Formula & Symmetry & Case & Theory & Calculated bandgap energy [eV] & experimental value \\
\hline
NaC2S2 & C2/m & - & HSE & 1.9 & - \\
CdHg$_{2}$MgS$_{4}$ & Cm & - & GGA-PBEsol & 0.6 & - \\
lithium peroxide (LiO) & C2/m & at 6 GPa & r²SCAN & 3.4 & LiO (P63/mmc) at ambient pressure: optical gap 3.0 eV (powder, 295 K, UV/Vis diffuse reflectance) \\
BeCd$_{3}$S$_{2}$Se$_{2}$ & R3m & - & HSE & 1.8 & - \\
BaMg$_{2}$Sb$_{2}$ & I4/mmm & - & HSE & 0.9 & - \\
Na$_{4}$SeS & P4/mmm & - & HSE & 3.2 & - \\
SrAu$_{2}$GeSn & Imm2 & - & GGA-PBEsol & 0.0 & - \\
RuCu$_{3}$ & P-6m2 & - & HSE & 0.0 & - \\
Hf2Ir2BiSb & P-4m2 & - & r²SCANh & 1.0 & - \\
KAu$_{3}$S$_{2}$ & P-3m1 & - & B1WC & 2.7 & - \\
LiBeZrAu & F-43m & - & GW (G0W0@PBEsol) & 1.1 & - \\
ZnHgSe$_{2}$ & Cmmm & - & HSE & 1.0 & - \\
half-Heusler TiPtGe & F-43m & -1% uniaxial strain along [111] & rMS-RPBEl & 1.0 & - \\
CaZnSn & P6$_{3}$mc & at 1.5 GPa & HSE & 0.0 & - \\
Pt3Au6Zn2Hg & Cmm2 & - & HISS & 0.0 & - \\
SrPbSe2 & R-3m & - & HSE & 2.1 & - \\